First-principles data

intermetallic PdCuSnBi in No. 25
functional: DFT-PBE
volume: 21.5 Å³/atom

iodine trifluoride (IF3) in No. 36
functional: rev-vdW-DF2
hole mass (harmonic mean over directions): 1.420 m_e

VMoSe5 in I4mm
functional: vdW-DF-C09
formation energy: 0.12 eV/atom

wurtzite cadmium sulphide
functional: DFT-PBE
formation energy: -0.64 eV/atom
experiment: formation enthalpy -162 kJ/mol (α (hexagonal), 298 K)

MoSi2-type Hf2Cu in I4/mmm
functional: DFT-PBEsol
volume: 18.2 Å³/atom
experiment: volume 18.64 Å³/atom (diffraction)

TiHf2NbO8 in Cmm2, +4.5% shear strain between [001] and [100]
functional: DFT (LDA)
remark: doubtful
density of states within about 0.4 eV of the Fermi level: 0.351 states/eV per atom
spin polarisation near the Fermi level: 34.47 %

A15 V3Ga in Pm-3n
functional: DFT-PBEsol
formation energy: -0.19 eV/atom

yttrium cobalt carbide Y8Co5C12 in No. 12
functional: DFT-PBE
computed gap between filled and empty bands at the mesh's k-points, which can be wider than the band gap (0 if under 0.1 eV): 0.00 eV

Co2Zr2PSb in No. 160, at 3 GPa
functional: SevenNet-l3i5 (machine-learned potential)
volume: 17.3 Å³/atom

SnGeSi in No. 25
functional: DFT-r2SCAN
lattice constant a: 4.139 Å
lattice constant b: 4.170 Å
lattice constant c: 17.76 Å
density: 4.756 g/cm³
mean distance to the nearest neighbour: 2.512 Å
shortest distance from Si to its first shell of neighbours: 2.425 Å

sulfur (S) in No. 154
functional: PBE0
computed smallest direct gap: 4.133 eV

Ta2MoReS8 in Cm, +2.4% biaxial strain in the (100) plane, other dimensions held
functional: r2SCAN+D3(BJ)
mean distance to the nearest neighbour: 2.430 Å
shortest distance from S to its first shell of neighbours: 2.395 Å
longest distance from S to its first shell of neighbours: 2.485 Å

barium titanium germanide BaTiGe in No. 129, +0.8% biaxial strain in the (001) plane
functional: SevenNet-l3i5 (machine-learned potential)
energy relative to the unstrained cell: 0.568 meV/atom
mean in-plane stress, positive in tension: 0.358 GPa

potassium zinc bismuth arsenide K4ZnBiAs in No. 160
functional: PET-OMAD-S (machine-learned potential)
lowest optical phonon at the zone centre (negative if imaginary): 20.54 cm⁻¹

strontium titanium hafnium oxide Sr2TiHfO6 in No. 38, +2% biaxial strain in the (001) plane
functional: DFT-PBE
volume: 13.8 Å³/atom

titanium tantalum silicide TiTaSi2 in No. 25
functional: DFT-PBEsol
volume: 14.8 Å³/atom

zirconium titanium carbide ZrTiC2 in No. 166
functional: DFT-PBEsol
density of states within about 0.2 eV of the Fermi level: 0.154 states/eV per atom
mean Fermi velocity: 5.479 10⁵ m/s
Drude plasma energy (mean over directions): 3.405 eV
Drude plasma energy (in the basal plane): 3.341 eV
Drude plasma energy (along c): 3.528 eV
resistivity times mean free path, ρλ (mean over directions): 26.75 10⁻¹⁶ Ω m²

strontium titanium tin oxide Sr2TiSnO6 in No. 123
functional: DFT-r2SCAN
computed band gap: 3.30 eV

Hf2Ti2AlN3 in P-3m1
functional: DFT-PBEsol
volume: 12.3 Å³/atom

titanium nitride (TiN)
functional: SCAN
remark: without LO-TO splitting
highest zone-center phonon frequency: 550 cm-1

lanthanum lutetium oxide (LaLuO3) in No. 156, +1.5% biaxial strain in the (0001) plane
functional: DFT-PBE
strain normal to the (0001) plane: -1.863 %

scandium rhenium germanide ScRe6Ge6 in No. 191
functional: DFT (LDA)
volume: 15.6 Å³/atom

indium gallium arsenide InGa2As3 in No. 44
functional: PBEsol+D3(BJ)
computed smallest direct gap: 0.193 eV

ReMgSrBaO6 in No. 216
functional: PW91
density of states within about 0.2 eV of the Fermi level: 0.391 states/eV per atom
spin polarisation near the Fermi level: 77.24 %
largest spin moment on one atom: 0.657 μB

sodium tetrathiostannate (Na4SnS4) in No. 114, +2% uniaxial strain along [110]
functional: DFT-PBE
mean electron effective mass: 0.32 m_e

orthorhombic perovskite BTO
functional: HSEsol
computed band gap: 3.55 eV
experiment: BaTiO3 (P4mm): band gap 3.23 eV

Ge2Sb2Te5 in Cm, +1.2% uniaxial strain along [001]
functional: DFT-PBEsol
energy relative to the unstrained cell: 0.911 meV/atom
uniaxial stress, positive in tension: 0.830 GPa

M'-type dysprosium tantalate, -1% biaxial strain in the (010) plane
functional: DFT-PBEsol
net magnetic moment: 0.83 μB/atom

ruthenium platinum nickel germanide RuPt2NiGe4 in No. 6, -1.5% uniaxial strain along [010]
functional: DFT-PBEsol
lattice constant a: 5.539 Å
lattice constant b: 3.523 Å
lattice constant c: 6.191 Å
density: 11.55 g/cm³
mean distance to the nearest neighbour: 2.443 Å
shortest distance from Ru to its first shell of neighbours: 2.475 Å

In3Na5O4 in C2/m
functional: DFT-PBE
formation energy: -0.88 eV/atom

CrFeAs2 in P-3m1
functional: DFT-r2SCAN
density of states within about 0.2 eV of the Fermi level: 1.015 states/eV per atom
mean Fermi velocity: 2.736 10⁵ m/s
spin polarisation near the Fermi level: -44.61 %
largest spin moment on one atom: 3.023 μB

intermetallic TiWRuCo in No. 99
functional: DFT-r2SCAN
net magnetic moment: 0.34 μB/atom